HSE06 hybrid DFT predicts that orthorhombic Pt₂NiCu₉ [Cmmm, orthorhombic] has a mean density of states in a window of roughly ±0.4 eV centred on E_F of 0.291 states/eV per atom.
DFT (PBEsol) predicts that monoclinic Sn₅Ge₉ [Cm, monoclinic] has a mean density of states in a window of roughly ±0.4 eV centred on E_F of 0.084 states/eV per atom.
r2SCAN meta-GGA gives hexagonal Ag₃ZnIn₃ [P6₃/mmc, hexagonal] a mean density of states in a window of roughly ±0.4 eV centred on E_F of 0.333 states/eV per atom.
r2SCAN meta-GGA gives Li_{Mg} (site 5 of 5) in hexagonal Mg₁₅Co [P6̄m2, hexagonal] (substitution level 1/45) a mean density of states in a window of roughly ±0.4 eV centred on E_F of 0.346 states/eV per atom, a spin polarization P close to the Fermi level of -7.86 % and a largest on-site spin moment of 1.982 μB.
r2SCAN meta-GGA predicts that ZrTa7C4 [P3m1] has a mean density of states in a window of roughly ±0.4 eV centred on E_F of 0.352 states/eV per atom, a Hill-averaged shear modulus G_H of 141.5 GPa, an aggregate Young's modulus Y (VRH) of 357.4 GPa, a mixing enthalpy with respect to P3̄m1 Ta₂C and P3̄m1 Zr₂C of 16.81 meV/atom, a VRH Poisson's ratio of 0.263 and a polycrystalline longitudinal sound velocity of 5.661 km/s.
r2SCAN meta-GGA predicts that a vanadium substitutional on Ta (next to 12 Mn, 3 Ta and 1 Ti) in trigonal TiTa₃Mn₈ [P3m1, trigonal] (substitution level 1/9) (remark: doubtful) has a mean density of states in a window of roughly ±0.4 eV centred on E_F of 0.870 states/eV per atom, a spin polarization P close to the Fermi level of 26.50 %, a net spin magnetization integrated over the cell of 26.82 μB and a largest on-site spin moment of 1.576 μB.
HSE06 hybrid DFT predicts that MgAgAs-type ErNiSb has a mean density of states in a window of roughly ±0.4 eV centred on E_F of 0.032 states/eV per atom, a spin polarization P close to the Fermi level of 4.98 % and a largest on-site spin moment of 3.016 μB.
r2SCAN meta-GGA gives Ti_{Nb} (site 1 of 4) in trigonal Nb₂W₂CN₃ [P3m1, trigonal] (Ti doping level: 8.33%) a mean density of states in a window of roughly ±0.4 eV centred on E_F of 0.237 states/eV per atom.
r2SCAN meta-GGA gives triclinic Hf₂FeCo₃Ni₃ [P1, triclinic] a mean density of states in a window of roughly ±0.4 eV centred on E_F of 0.850 states/eV per atom, a spin polarization P close to the Fermi level of -45.01 %, a largest on-site spin moment of 2.642 μB and a mixing enthalpy with respect to C2/m Hf₂FeCo₆ and C2/m Hf₂FeNi₆ of 19.18 meV/atom.
DFT (PBEsol) predicts that Hf_{Ga}⁰ in rhombohedral Hf₂GaAl₃ [R3̄m, rhombohedral] (24-atom supercell) has a mean density of states in a window of roughly ±0.4 eV centred on E_F of 0.487 states/eV per atom.
r2SCAN+SOC predicts that Ta_{W} (next to 6 Ti and 8 W) in rhombohedral Ti₂W₅ [R3̄m, rhombohedral] (Ta doping level: 5%) has a mean density of states in a window of roughly ±0.4 eV centred on E_F of 0.832 states/eV per atom.
DFT (PBEsol) predicts that Bi_{Ba}⁰ in tetragonal Ba₂Mg₄Sn₃Bi [P4̄m2, tetragonal] (30-atom supercell) (remark: doubtful) has a mean density of states in a window of roughly ±0.4 eV centred on E_F of 0.264 states/eV per atom.
r2SCAN+rVV10 gives monoclinic Cu₂AlTeSe₂ [Cm, monoclinic] a mean density of states in a window of roughly ±0.4 eV centred on E_F of 0.540 states/eV per atom.
HSE06 hybrid DFT predicts that In_{Ta} in CuAl2-type Ta₂Ni [I4/mcm, tetragonal] (substitution level 1/16) has a mean density of states in a window of roughly ±0.4 eV centred on E_F of 0.646 states/eV per atom.
vdW-DF-C09 gives orthorhombic MgLaSn [Fmmm, orthorhombic] a mean density of states in a window of roughly ±0.4 eV centred on E_F of 0.527 states/eV per atom.
MS1 gives tetragonal V₅S₄ [I4/m, tetragonal] a mean density of states in a window of roughly ±0.4 eV centred on E_F of 0.534 states/eV per atom.
mBEEF gives Va_{V}⁰ in cubic K₂VBr₆ [Fm3̄m, cubic] (36-atom supercell) a mean density of states in a window of roughly ±0.4 eV centred on E_F of 0.361 states/eV per atom, a spin polarization P close to the Fermi level of -86.63 %, a net spin magnetization integrated over the cell of 1 μB and a largest on-site spin moment of 1.152 μB.
AM05 gives Pb substituting for Nb (12-fold site) in Nb3B2 [P4/mbm] (16.7% Pb) a mean density of states in a window of roughly ±0.4 eV centred on E_F of 0.479 states/eV per atom.
HSEsol predicts that MgTb [Pm-3m] (remark: doubtful: the cells may be in different spin or electronic states, so their differences needn't come from the stated change) has a mean density of states in a window of roughly ±0.4 eV centred on E_F of 1.730 states/eV per atom, a spin polarization P close to the Fermi level of -67.91 % and a largest on-site spin moment of 6.564 μB. In experiments on it, the ordered moment is 7.34 μB (for Tb, 4.2 K, neutron diffraction).
r2SCAN+SOC predicts that a neutral Pd-on-Te antisite (5-fold site) in LaPd6Te2 [Cm] (36-atom cell) has a mean density of states in a window of roughly ±0.4 eV centred on E_F of 0.508 states/eV per atom.
OFR2 predicts that Li substituting for Mg in MgPt5As [P4/mmm] (1 in 4) has a mean density of states in a window of roughly ±0.4 eV centred on E_F of 0.480 states/eV per atom.
r2SCAN meta-GGA predicts that tetragonal Ag₁₀Zn₂AsP [I4/mmm, tetragonal] has a mean density of states in a window of roughly ±0.4 eV centred on E_F of 0.299 states/eV per atom and a mixing enthalpy with respect to P4/mmm Ag₅ZnP and P4/mmm Ag₅ZnAs of 0.670 meV/atom.
HSE06 hybrid DFT gives Ti_{Ru}⁰ in tetragonal Ba₂TiRuO₆ [P4/mmm, tetragonal] (40-atom supercell) a mean density of states in a window of roughly ±0.4 eV centred on E_F of 0.183 states/eV per atom.
MS-B86bl gives monoclinic ZrTiTe₄ [P2/m, monoclinic] a mean density of states in a window of roughly ±0.4 eV centred on E_F of 0.399 states/eV per atom.
mBEEF predicts that Oᵢ⁰ in rhombohedral ZrTa₃C₄ [R3̄m, rhombohedral] (32-atom supercell) has a mean density of states in a window of roughly ±0.4 eV centred on E_F of 0.275 states/eV per atom.
r2SCAN+SOC gives Cd_{Au} (5-fold site) in tetragonal LaAu₃In₄ [P4/mmm, tetragonal] (substitution level 1/12) a mean density of states in a window of roughly ±0.4 eV centred on E_F of 0.403 states/eV per atom.
r2SCAN meta-GGA predicts that Ru_{Al}⁰ (13-fold site) in trigonal RuGa₂Al₆ [P31m, trigonal] (27-atom supercell) has a mean density of states in a window of roughly ±0.4 eV centred on E_F of 0.328 states/eV per atom.
HISS gives cubic Fr₂KAgF₆ [Fm3̄m, cubic] (remark: doubtful: the average over energy may be far from the value at the Fermi level itself, and can even change the other way) a mean density of states in a window of roughly ±0.4 eV centred on E_F of 0.063 states/eV per atom.
r2SCAN meta-GGA gives a neutral In-on-Ga antisite (next to 4 Sb) in In3Ga3AsSb5 [Cm] (36-atom cell) a mean density of states in a window of roughly ±0.4 eV centred on E_F of 0.053 states/eV per atom.
HSE06 hybrid DFT predicts that Va_{W}⁰ (site 2 of 2) in orthorhombic W₂MoVSe₈ [Pmm2, orthorhombic] (24-atom supercell) (remark: doubtful: a missing or small moment may come from starting with too little spin, or none) has a mean density of states in a window of roughly ±0.4 eV centred on E_F of 0.461 states/eV per atom.
HSE06 hybrid DFT gives v_{Au}⁰ in tetragonal Mg₂AuIn [P4/mmm, tetragonal] (32-atom supercell) a mean density of states in a window of roughly ±0.4 eV centred on E_F of 0.306 states/eV per atom.
r2SCAN meta-GGA predicts that monoclinic SrYZn₂Ga₂ [C2/m, monoclinic] has a mean density of states in a window of roughly ±0.4 eV centred on E_F of 0.346 states/eV per atom.